Computed values

Within DFT-r2SCAN, Y4Se7S (#1) is found to have a mean electronic permittivity of 14.04.

Within r2SCAN+rVV10 and r2SCAN, Au2SrF12 (#115) is found to have a mean electronic permittivity of 2.48.

As measured, SnZnCu2S4 (I-4) has an electronic permittivity of 7 (room-temperature ellipsometry). wurtzite-stannite SnZnCu2S4 was studied in DFT-r2SCAN, where its mean electronic permittivity equals 8.80.

Within r2SCAN+rVV10 and r2SCAN, Tl2HgSnTe4 (I-42m) is found to have a mean electronic permittivity of 13.63.